MACE-MPA-0+D3(BJ) (machine-learned potential) run on PbGe2SiO8 (Cmmm) finished: cell volume per atom = 10 Å3/atom
DFT-PBE run on RbKAu₂ (Fm3̄m) (remark: without LO-TO splitting) finished: highest phonon wavenumber at q = 0 (without LO–TO splitting) = 92 cm⁻¹
HSE06@PBE run on MoW₂Se₆, atomically thin sheet finished: ionization potential (IP) = 5.3 eV
DFT-PBEsol run on SnS2, sheet finished: electron affinity (EA) = 5.2 eV
DFT-HSE06 run on kesterite-type Cu₂ZnGeTe₄, -0.8% biaxial strain in the (001) plane finished: theoretical direct gap Eg,dir = 0.693 eV
DFT-PBEsol run on MoReSe4, sheet finished: DOS near EF (about ±0.2 eV) = 0.424 states/eV per atom
PW91 run on Ba2ZrTiO6 (P4/mmm) finished: hole effective mass (harmonic mean over directions) = 1.271 m_e
DFT-PBE run on Ba₂AuSbS₄ (Pmmm), at 1.5 GPa (remark: doubtful: it relaxed to a cell whose proportions differ from the given one's by over 8%) finished: cell volume per atom = 28 Å3/atom
Buckingham (force field) run on anatase TiO₂ finished: lowest optical-branch frequency at the BZ center (negative for an imaginary mode) = 225.8 cm⁻¹
DFT-PBEsol run on CaMgV₂P₄ (P4/mmm) finished: DOS near EF (about ±0.2 eV) = 0.770 states/eV per atom, spin polarization near the Fermi level = 71.82 %, maximum spin magnetic moment on a single atom = 1.283 μB
DFT-PBEsol run on cubic TiO finished: average band velocity magnitude at EF = 5.898 10⁵ m/s
MACE-MPA-0 (machine-learned potential) run on ZB GaAs, +3% uniaxial strain along [110] (remark: without LO-TO splitting) finished: highest phonon wavenumber at q = 0 (without LO–TO splitting) = 245 cm⁻¹; vs measured: unstrained GaAs (F-43m): highest zone-centre phonon = 269 cm⁻¹ (far-infrared ellipsometry)